Calculated properties

| crystal | space group | system | measured | theory | remark | result |
|---|---|---|---|---|---|---|
| Zn<sub>2</sub>CdMgO<sub>4</sub> | No. 160 | -0.75% biaxial strain in the (0001) plane | - | DFT (PBE) | - | computed lowest direct band-gap energy E<sub>dir</sub> 0.520 eV |
| NbTiSr<sub>2</sub>O<sub>6</sub> | No. 123 | - | - | WC | - | cell volume per atom 12.5 Å3/atom |
| Ti3Al5 | Pmmm | +3% biaxial strain in the (001) plane | - | DFT (PBE) | - | average DOS within approximately ±0.2 eV of the Fermi level 0.619 states/eV per atom; strain energy E<sub>s</sub> 16.94 meV/atom; avg. in-plane stress (+ = tension) 5.446 GPa |
| HfSi<sub>2</sub>O<sub>6</sub> | No. 15 | - | - | DFT (PBEsol) | doubtful: it includes the strain energy of another functional's geometry | formation enthalpy -3.01 eV per atom |
| MnTlCs<sub>2</sub>Cl<sub>6</sub> | No. 225 | - | - | DFT (PBEsol) | - | formation enthalpy -1.48 eV per atom |
| InCa<sub>2</sub>N | No. 63 | - | a = 3.532, b = 20.204, c = 4.969 Å (X-ray diffraction, on the paper's own axes); InCa2N (orthorhombic): density = 3.915 g/cm³ (single crystal, 160 K, X-ray density from lattice parameters) | DFT (PBE) | - | lattice parameter along the a axis 3.510 Å; cell length b 20.42 Å; unit cell dimension c 5.012 Å; density ρ 3.864 g cm⁻³; average nearest-neighbor distance 2.533 Å |
| ZrS<sub>2</sub> | No. 225 | - | - | DFT (LDA) | - | cell volume per atom 19.3 Å3/atom |
| BaSi | No. 63 | - | - | DFT (PBE) | - | average DOS within approximately ±0.2 eV of the Fermi level 0.330 states/eV per atom; avg. Fermi velocity v<sub>F</sub> 3.293 10⁵ m/s |
| Zn<sub>3</sub>O<sub>2</sub>Se | No. 44 | - | - | MACE-MPA-0 (machine-learned potential) | - | Hill shear modulus 31.15 GPa; VRH Young's modulus 84.16 GPa |
| Ga<sub>3</sub>GdO<sub>6</sub> | No. 8 | +1.2% biaxial strain in the (001) plane | - | DFT (PBE) | - | computed energy band gap 1.76 eV |
| NiWO4 | P2/c | - | ordered moment = 2.25 μB (single crystal, for Ni, single-crystal neutron diffraction) | B3LYP | not the ground state | largest local magnetic moment (spin contribution) 1.684 μB |
| PbZrBa<sub>2</sub>O<sub>6</sub> | No. 123 | -1% biaxial strain in the (110) plane | - | HSE06@PBE | - | computed lowest direct band-gap energy E<sub>dir</sub> 3.213 eV |